Computed values

[OFR2] beta-aluminium titanate: computed widest gap near the Fermi level = 3.236 eV, computed gap between filled and empty levels = 3.236 eV
[HSE06 hybrid DFT] indium(III) nitride, Y_{In} defect, substitution level 1/24: computed widest gap near the Fermi level = 0.912 eV, computed gap between filled and empty levels = 0.912 eV [lab value: undoped InN (P63mc): band gap 0.67 eV (direct)]
[GW (G₀W₀@r2SCAN)] zirconium triselenide (P21/m, No. 11), Ni_{Se} defect (site 2 of 3), substitution level 1/24: computed widest gap near the Fermi level = 0.670 eV, computed gap between filled and empty levels = 0.670 eV [lab value: undoped ZrSe3 (ZrSe3 type, P21/m): optical gap 1.25 eV]
[PBEsol+U] ordered Mg0.25Zn0.75O (Cc, No. 9): computed widest gap near the Fermi level = 1.821 eV, computed gap between filled and empty levels = 1.821 eV [lab value: Mg0.25Zn0.75O (alloy, wurtzite, P63mc): band gap 3.8 eV (film, 300 K, optical absorption)]
[HSE06 hybrid DFT] MgO6Zn5 (P-4m2, No. 115): computed widest gap near the Fermi level = 2.728 eV, computed gap between filled and empty levels = 2.728 eV
[RS-DDH] N2Si (Pa-3, No. 205), F_{N} defect, substitution level 1/16: computed widest gap near the Fermi level = 5.866 eV, computed gap between filled and empty levels = 5.866 eV
[HSE06 hybrid DFT] Al2As3Ga4P3 (P-4m2, No. 115), Se_{P} defect (next to 4 Ga), doped with 16.7% selenium: computed widest gap near the Fermi level = 1.785 eV, computed gap between filled and empty levels = 0.000 eV
[r2SCAN meta-GGA] ordered Sr0.5Ca0.5Ga2O4 (Imm2, No. 44), neutral Va_{O} defect (site 2 of 3), periodic cell with 28 atoms: computed widest gap near the Fermi level = 3.202 eV, computed gap between filled and empty levels = 3.202 eV
[r2SCAN meta-GGA] BaGd2O4 (Fd-3m, No. 227): computed widest gap near the Fermi level = 3.338 eV, computed gap between filled and empty levels = 3.338 eV
[HSE06 hybrid DFT] In3N7Sc2Y2 (C2/m, No. 12): computed widest gap near the Fermi level = 1.546 eV, computed gap between filled and empty levels = 1.546 eV
[HSE06 hybrid DFT] chalcopyrite AgGaS2 (I-42d): computed widest gap near the Fermi level = 2.251 eV, computed gap between filled and empty levels = 2.251 eV [lab value: band gap 2.7 eV (chalcopyrite, 298 K)]
[DFT-LDA] wolframite-type ScTaO4 (P2/c): computed widest gap near the Fermi level = 4.037 eV, computed gap between filled and empty levels = 4.037 eV
[HSE06 hybrid DFT] AlMgNO (Pca21, No. 29): computed widest gap near the Fermi level = 4.337 eV, computed gap between filled and empty levels = 4.337 eV
[HSE06 hybrid DFT] Ag2WO4 (Pnnm) (remark: doubtful: it relaxed to a cell whose proportions differ from the given one's by over 8%): computed widest gap near the Fermi level = 3.340 eV, computed gap between filled and empty levels = 3.340 eV [lab value: Ag2WO4 (β): optical gap 2.93 eV (powder, UV-vis diffuse reflectance)]
[GW (G₀W₀@PBE)] palmierite-type barium orthovanadate: computed widest gap near the Fermi level = 6.306 eV, computed gap between filled and empty levels = 6.306 eV [lab value: band gap 3.8 eV (powder, diffuse reflectance)]
[HSE06 hybrid DFT] N8Sc5Y3 (C2/m, No. 12), C_{N} defect (site 1 of 4), substitution level 1/16: computed widest gap near the Fermi level = 0.537 eV, computed gap between filled and empty levels = 0.000 eV
[B3PW91] LaAgSeTe (P21/c): computed widest gap near the Fermi level = 1.659 eV, computed gap between filled and empty levels = 1.659 eV
[HSE06 hybrid DFT] cubic BaZrO3 (Pm-3m), As substituting for O, 1 in 24 (remark: doubtful: the cell isn't fully relaxed): computed widest gap near the Fermi level = 1.309 eV, computed gap between filled and empty levels = 1.193 eV, net spin moment of the cell = 1 μB, largest spin moment on one atom = 0.432 μB [lab value: undoped BaZrO3 (cubic perovskite, Pm-3m): band gap 5.3 eV]
[vdW-DF2] ordered Cs0.75Rb0.25Br (Cmmm, No. 65), Te_{Br} defect (next to 5 Cs and 1 Rb), substitution level 1/16: computed widest gap near the Fermi level = 2.560 eV, computed gap between filled and empty levels = 0.000 eV
[HSE06 hybrid DFT] AgLaSSe2Sr (Cmcm, No. 63): computed widest gap near the Fermi level = 2.349 eV, computed gap between filled and empty levels = 2.349 eV
[N12] orthorhombic copper metagermanate, Zn_{Cu} defect, substitution level 1/6 (remark: not the ground state; doubtful: the moment doesn't fit the electron count, so bands are partly filled on this k-mesh): computed widest gap near the Fermi level = 0.414 eV, computed gap between filled and empty levels = 0.000 eV [lab value: undoped CuGeO3 (Pmma): optical gap 3.5 eV (roughly, at an unstated temperature, from the absorption edge)]
[DFT (PBEsol)] Ba2Cu2S5U (C2/m, No. 12), neutral Va_{Cu} defect, periodic cell with 30 atoms: computed widest gap near the Fermi level = 0.455 eV, computed gap between filled and empty levels = 0.000 eV
[DFT-LDA] ordered Ga0.2Al0.8P0.2As0.8 (P1, No. 1), Sb_{As} defect (site 4 of 4), substitution level 1/12: computed widest gap near the Fermi level = 1.396 eV, computed gap between filled and empty levels = 1.396 eV
[DD-RSH-CAM+SOC] ordered Cs0.5Rb0.5LiSe (P4mm, No. 99): computed widest gap near the Fermi level = 4.009 eV, computed gap between filled and empty levels = 4.009 eV
[AK13] Al5AsIn2Sb6 (Imm2, No. 44): computed widest gap near the Fermi level = 1.461 eV, computed gap between filled and empty levels = 1.461 eV
[HSE06 hybrid DFT] chalcopyrite silver aluminum disulfide (I-42d, No. 122), Na_{Ag} defect, substitution level 1/10: computed widest gap near the Fermi level = 3.213 eV, computed gap between filled and empty levels = 3.213 eV [lab value: undoped AgAlS2 (chalcopyrite, I-42d): band gap 3.13 eV]
[DFT-LDA] As2B4PSb (Pmm2, No. 25), Si_{P} defect, substitution level 1/8: computed widest gap near the Fermi level = 0.726 eV, computed gap between filled and empty levels = 0.000 eV
[r2SCAN meta-GGA] Br2F12Pb7 (P-6, No. 174): computed widest gap near the Fermi level = 4.530 eV, computed gap between filled and empty levels = 4.530 eV
[HSE06 hybrid DFT] BCuHg2Se4 (I-4, No. 82), Zn_{Cu} defect, substitution level 1/5: computed widest gap near the Fermi level = 0.673 eV, computed gap between filled and empty levels = 0.000 eV
[RS-DDH] RbSSe2Sn (P-1, No. 2), Te_{S} defect, doped with 10% tellurium: computed widest gap near the Fermi level = 2.465 eV, computed gap between filled and empty levels = 2.465 eV
[HSE06 hybrid DFT] Rb2TiBrI5 (I4mm), neutral Ti vacancy, 36-atom cell: computed widest gap near the Fermi level = 1.925 eV, computed gap between filled and empty levels = 1.925 eV
[HSE06 hybrid DFT] potassium cyanide (Pmmn, No. 59): computed widest gap near the Fermi level = 6.977 eV, computed gap between filled and empty levels = 6.977 eV